## SnGe4Si in P3m1
PET-OMat-S (machine-learned potential) results
elastic constant C44: 32.77 GPa
Poisson's ratio (Hill average): 0.226
Vickers hardness (empirical estimate): 5.439 GPa
longitudinal speed of sound in a polycrystal: 4.600 km/s
transverse speed of sound in a polycrystal: 2.739 km/s
elastic Debye temperature: 307.9 K

## scandium gallium nitride ScGaN2 in R-3m
GW (G0W0@PBE) results
theoretical band gap: 2.57 eV

## lead tin sulfide PbSnS2 in Fd-3m
DFT-PBEsol results
energy relative to the R-3m order: 0.002 meV/atom

## SnGeSi4 in P3m1
revPBE results
remark: doubtful: it includes the strain energy of another functional's geometry
formation energy: 0.12 eV per atom

## barium strontium titanium oxide BaSrTi2O6 in I4mm
DFT-PBEsol results
lattice constant a: 5.564 Å
lattice constant c: 7.961 Å
density: 5.614 g/cm³
mean distance to the nearest neighbour: 2.082 Å
shortest distance from Ba to its first shell of neighbours: 2.760 Å
longest distance from Ba to its first shell of neighbours: 2.837 Å

## ScInO3 in R-3, -0.5% biaxial strain in the (0001) plane
DFT-PBEsol results
energy relative to the unstrained cell: 0.784 meV/atom
mean in-plane stress, positive in tension: -1.687 GPa

## MgSiAs2O8 in Amm2, +2% uniaxial strain along [010]
DFT-PBEsol results
electron effective mass: 0.39 electron masses

## lead zirconium tin selenide Pb2ZrSnSe6 in Cm
rSCAN results
formation energy: -0.72 eV per atom

## yttrium tantalum niobium oxide Y2TaNbO8 in P-4m2, -1.5% biaxial strain in the (100) plane, other dimensions held
DFT-PBEsol results
mean distance to the nearest neighbour: 1.992 Å
shortest distance from O to its first shell of neighbours: 1.941 Å
longest distance from O to its first shell of neighbours: 2.125 Å

## Ge3Si in P-4m2, +1.5% uniaxial strain along [100], other dimensions held
TASK results
theoretical band gap: 0.57 eV

## calcium chloride CaCl2 in Fm-3m
DFT-PBEsol results
formation energy: -2.42 eV per atom
measured: CaCl2 (Pnnm): formation enthalpy -795.4 kJ/mol (quoted from a thermochemical compilation)

## SnMg4SiO8 in F-43m, -2.4% biaxial strain in the (001) plane, other dimensions held
rigid-ion Morse (force field) results
energy relative to the unstrained cell: 13.87 meV/atom
mean in-plane stress, positive in tension: -9.188 GPa